First-principles data

According to a collision-limit estimate on r²SCAN-D4//PBE0-D3(BJ), the gas-phase reaction Hf(nPr)Cl3 → HfCl3 + nPr (remark: not checked against measurements) has a log10 of an upper bound on the high-pressure rate constant in s⁻¹ (200 °C) of -12.2, a log10 of an upper bound on the high-pressure rate constant in s⁻¹ (300 °C) of -6.7 and a log10 of an upper bound on the high-pressure rate constant in s⁻¹ (400 °C) of -2.8.

According to DFT-r2SCAN, a Ga atom (bonded to 5 O; 3.88 Å from the defect) at an O vacancy (charge 0; the missing O was bonded to 3 In and 1 Zn; nearest metals In at 1.3 Å, In at 2.1 Å, Zn at 2.2 Å, In at 2.9 Å and Ga at 3.0 Å) in amorphous-phase InGaZnO4 (remark: such values missed their lab check; a learned potential made the glass) has a quadrupole coupling C_Q of ⁷¹Ga of -22.8 MHz and a field-gradient asymmetry η of 0.55.

According to r²SCAN+rVV10, the reaction GeH4(g) + Cl* → GeH3* + HCl(g) (exchange with a surface group; the two bonds swap partners) at a surface Ge atom next to Si on Si(001)-(2×1)-Cl surface (lateral cell area of 2.36 nm²) (remark: not checked against measurements; includes a rearrangement after desorption) has a desorption energy of the gaseous product of -0.12 eV.

According to DFT-r2SCAN, the Bi_Ge defect in tetragonal ordered Ge0.25Si0.75 [#115] (atomically ordered alloy) (remark: may be far off, from a poor partition) has a Bader charge of the Bi atom (defect charge +1) of -0.21 e and a Bader charge of the Bi atom (defect charge 0) of -0.16 e.

At the LAK ΔSCF on r²SCAN geometries level, a metal with a share of the trapped electrons at an O vacancy holding one H (charge -1; with two electrons trapped on metals) in indium zinc oxide (amorphous, 1 In per 2 Zn) (remark: not checked against measurements; a learned potential made the glass; most sites may ionize in a larger cell; most sites are probably less stable than at charge +1) shows a scatter (1σ) of the core-level In 3d binding-energy shift (over 7 sites where that is In) of 0.22 eV.

At the r²SCAN-D4//ωB97X-D3(BJ) level, gaseous CH2OMe (name: methoxymethyl radical) shows an adiabatic ionization energy of 7.17 eV.

Measurements on Cu2ZrIn (Fm-3m) find a = 6.338 Å. According to RPBE, cubic Cu2ZrIn [#225] has a lattice constant a of 6.504 Å.

According to transition-state theory on rev-vdW-DF2//r²SCAN+rVV10, the reaction [C2H3O2]* + MoOF4 → F* + [C2H3O2]MoOF3 at a full inhibitor layer of acetic acid (bound by AcOH + OH* → C2H3O2* + H2O; 3.4 per nm²) on amorphous SiO2 with 4.1 OH per nm² (1.45 nm² cell, gas at 10 Pa) (remark: not checked against measurements; from a constrained structure, not a true saddle; one patch of a glass that a learned potential made; the slab has a lower form; with estimated vibrations) has a Arrhenius activation energy of the reaction from the adsorbed state (400 °C) of 0.72 eV, a log10 of the rate constant of the reaction from the adsorbed state in s⁻¹ (400 °C) of 7.9, a log10 of the reverse rate constant in s⁻¹ (400 °C) of 7.1 and a log10 of the reaction probability per collision (400 °C) of -3.6.

According to HSE06 on r²SCAN geometries, an O atom (bonded to 2 In and 1 Zn; 3.11 Å from the defect) at interstitial H (charge +1; as a hydroxyl; nearest metals In at 2.5 Å, In at 2.7 Å, Zn at 2.7 Å, In at 2.9 Å and In at 3.1 Å) in amorphous oxide with a metal composition of In:Ga:Zn = 10:1:1 (remark: such values missed their lab check; a learned potential made the glass) has a quadrupole coupling C_Q of ¹⁷O of 5.26 MHz.

At the DFT-r2SCAN level, Pd_Si–H_i in Si (silicon) (overall spin moment 0 μB when the defect charge is +1, 1 μB when it is 0) (remark: this method missed its lab check) shows a transition level above valence band (+1/0) of 0.27 eV and a transition level below conduction band (+1/0) of 0.51 eV.

According to r²SCAN-D4//ωB97X-D3(BJ), electron-impact ion-pair formation from gas-phase GaCl2(NH3) giving GaCl(NH3)⁺ and Cl⁻ (remark: not checked against measurements) has a thermochemical threshold energy at 0 K of 7.17 eV.

At the HSE06 ΔSCF on r²SCAN geometries level, F_O–N_O in ZnO (zinc oxide) (charge 0, atom: F with 4 Zn at 2.11 to 2.32 Å, part of the defect) (remark: such values missed their lab check, which had only other elements) shows a core-level F 1s binding-energy shift (relative to F on O's site at charge +1) of -0.53 eV.

According to PBEsol ΔSCF on HSE06 geometries, an O atom (bonded to 4 Al at 1.77 to 2.02 Å; 2.7 Å into the amorphous Al2O3 from the SiO2/Al2O3 interface nearest the channel's lower face) in a stack of Al2O3/SiO2/(001) Si heterostructure (remark: atoms' shifts narrowly missed their lab check; one small model of the interface; includes this model's interface dipole) has a core-level O 1s binding-energy shift (relative to the mean line inside the amorphous SiO2 on the channel's upper face) of -0.28 eV, an initial-state part of the O 1s shift (relative to the mean line inside the amorphous SiO2 on the channel's upper face) of -0.09 eV and a final-state (screening) part of the O 1s shift (relative to the mean line inside the amorphous SiO2 on the channel's upper face) of -0.19 eV.

According to ωB97M-V//r²SCAN+rVV10, the reaction O-H* + SiCl4 → O-SiCl3* + HCl (first ligand exchange) on hydroxylated α-Al2O3(0001), with 15.3 bridging OH per nm² (1.37 nm² cell) (remark: not checked against measurements) has an adsorption energy before reaction (negative if bound) of -0.49 eV, a reaction energy (from the separated reactants to the separated products) of -0.44 eV and a reaction energy (from the separated reactants to the separated products, at the best site found) of -0.59 eV.

At the RPBE-D3//r²SCAN+rVV10 level, atomic S adsorbed on bare anatase TiO2(101) (coverage of 0.86 nm⁻²) (remark: not checked against measurements) shows an adsorption energy (negative if bound) of -1.67 eV.

According to a collision-limit estimate on ωB97M-V//PBE0-D3(BJ), the gas-phase reaction TiCl4 → TiCl3 + Cl (remark: not checked against measurements; may be wrong, to judge by measurements) has a log10 of an upper bound on the high-pressure rate constant in s⁻¹ (200 °C) of -21.3, a log10 of an upper bound on the high-pressure rate constant in s⁻¹ (300 °C) of -14.6 and a log10 of an upper bound on the high-pressure rate constant in s⁻¹ (400 °C) of -9.8.

According to DFT-r2SCAN, interstitial H in diamond-cubic Ge [Fd-3m] (at the measured lattice, charge +1, D3d symmetry, local vibrational mode: the highest of 2, an asymmetric Ge-H-Ge stretch) (remark: rough, as the stretch pulls hard on its neighbours) has a harmonic wavenumber of 1948 cm-1, a harmonic wavenumber (64-site cell, one k-point) of 1939 cm-1 and a harmonic wavenumber (D in place of the defect's H) of 1381 cm-1.

At the HSE06 on r²SCAN+rVV10 geometries level, a slab model of the orthorhombic Pca21 ZrO2 (001) surface (free-standing, 6 cation layers) (polar axis along c, 1 × (O → 2 Cl) per face per 27 Å² cell, face polarity as cut) (remark: not checked against measurements) shows an energy of the crystal that it was cut from relative to the bulk monoclinic (P21/c) phase of 62.7 meV per cation.

According to r²SCAN+rVV10, the reaction toluidine → C7H8N* + H* (by C-H scission; toluidine = p-toluidine) on bare Ru(0001) surface (slab cell with a surface area of 1.01 nm²) (remark: this method missed its lab check on barriers) has an activation barrier (from the adsorbed state) of 0.85 eV and a transition-state energy (relative to the separated reactants) of -2.76 eV.

At the a collision-limit estimate on r²SCAN-D4//PBE0-D3(BJ) level, the gas-phase reaction GeMe3(dmae) → GeMe3 + dmae (dmae: 2-dimethylaminoethoxo) (remark: not checked against measurements) shows a log10 of an upper bound on the high-pressure rate constant in s⁻¹ (200 °C) of -17.5, a log10 of an upper bound on the high-pressure rate constant in s⁻¹ (300 °C) of -10.9 and a log10 of an upper bound on the high-pressure rate constant in s⁻¹ (400 °C) of -6.3.

According to DFT-r2SCAN, interstitial H in MgO [Fm-3m] (in the lowest form on its migration path) (remark: a rival form or path lies close; not checked against measurements) has a relaxation volume (charge +1, Fermi level at the valence band top) of 4.9 Å³ and a relaxation volume (charge +1, Fermi level at the conduction band bottom) of 14.7 Å³.

According to DFT-r2SCAN, polar orthorhombic ZrO2 (space group 29) with cation-site Gd at 6.25% and compensating O vacancies on 1.56% of the O sublattice (stress-free, one Zr30Gd2O63 SQS, most favourable unconstrained ferroelectric reversal path identified in a cell of 32 f.u.) (remark: not checked against measurements) has a switching barrier of 16.0 meV per formula unit.

According to transition-state theory on ωB97M-V//r²SCAN+rVV10, the reaction N-H* + HfCp2Cl2 → N-Hf(C5H5)Cl2* + CpH (with that N pulled off the surface, so that the unit has no bond to the surface; HfCp2Cl2 = dichlorobis(cyclopentadienyl)hafnium) on AlN(0001) fully covered by NH2 and NH3 in a 3:1 ratio, one per top Al site (supercell area 1.00 nm², p_gas = 10 Pa) (remark: r2SCAN+rVV10 missed its lab check on sticking probabilities; a higher saddle may lie on the way; a lower path may exist; the polar slab has an unscreened field; with estimated vibrations) has a log10 of the rate constant of the reaction from the adsorbed state in s⁻¹ (250 °C) of -17.8.

According to PBEsol on r²SCAN geometries, Co impurity in orthorhombic Mo2C (dimolybdenum carbide) [#60] (rich limits from the elemental reference phases or the onset of spontaneous vacancy formation, neglecting secondary compound phases) (remark: not checked against measurements; this route is in doubt) has an equilibrium activation energy of diffusion as an interstitial, from its most stable site (Mo-rich) of 3.26 eV and an equilibrium activation energy of diffusion as an interstitial, from its most stable site (C-rich) of 3.56 eV.

According to r²SCAN+rVV10, one Ar atom in vitreous HfSiO4 (bottleneck geometry for a single cell: centre to nearest atom of the empty glass 1.48 Å, ring composition 2 Hf, 6 Si and 8 O, shortest guest–glass separation Ar···O 2.48 Å) (remark: a learned potential made the glass; bonds of the glass change) has a length of the hop over the barrier of 4.4 Å, a largest net move of an atom of the glass in the hop over the barrier of 0.3 Å, a barrier of that single hop from its shallower side (at coarser settings) of 0.97 eV and a barrier of that single hop from its deeper side (at coarser settings) of 1.00 eV.

At the CCSD(T)//PBE0-D3(BJ) level, the gas-phase reaction SiH3(NEt2) → SiH3(NHEt) + C2H4 (remark: not checked against measurements) shows an activation enthalpy at 298 K (one step) of 285.9 kJ/mol.

According to rev-vdW-DF2, the splitting of the HCl adsorbate into chlorine and hydrogen adatoms on the silicon-terminated (011) face of IrSi (unit-cell edges b < a < c) (remark: this method missed its lab check) has an activation barrier from the adsorbed reactant of 0.08 eV and an energy of the transition state relative to the gas-phase reactant of -0.26 eV.

According to ωB97M-V//ωB97X-D3(BJ), the gas-phase dissociative ionization e⁻ + c-C4H2F4 → C4HF4 (SMILES FC1(F)[C]=CC1(F)F) + H⁺ + 2 e⁻ (parent molecule: 3,3,4,4-tetrafluorocyclobutene) has a thermochemical threshold energy at 0 K of 18.46 eV.

At the ωB97X-D3(BJ) level, the transition state of the gas-phase insertion SiHCl3 + SiF2 → SiHCl2SiClF2 (singlet path) shows a magnitude of the imaginary frequency of 207 cm-1 and a total Hirshfeld charge on the first reactant's atoms of -0.01 e.

According to HISS, an N dangling bond (backed by two Si) near the interface of SiO2 on Si3N4 (model 2) (5.1 Å deep in a-Si3N4, measured from interface 1) (remark: one site in one model; the same calculation in HSE06 missed its lab check) has an effective correlation energy U (charge 0) of 1.01 eV.

At the RPBE//rev-vdW-DF2 level, cyclo-[C(CH2CH3)(SiH3)CHCHCHCH] on Si-terminated CoSi2(111) (remark: the same calculation in rev-vdW-DF2 missed its lab check) shows an adsorption energy (negative if bound) of 0.38 eV and a formation energy (against CH4(g), SiH4(g) and H2(g)) of 8.71 eV.

At the DFT-r2SCAN level, a free-standing 1.26 nm diameter [100] nanowire of Mo [Im-3m] (25 atoms per repeat, 300 K, current along the wire) (remark: not checked against measurements) shows a ballistic conductance of 21.8 G₀, a ballistic conductance per cross-sectional area of 1.36 ×10¹⁵ S/m², a ratio to the bulk's ballistic conductance per area of 1.11 and a ratio to the bulk's conductivity (at the same constant relaxation time) of 0.758.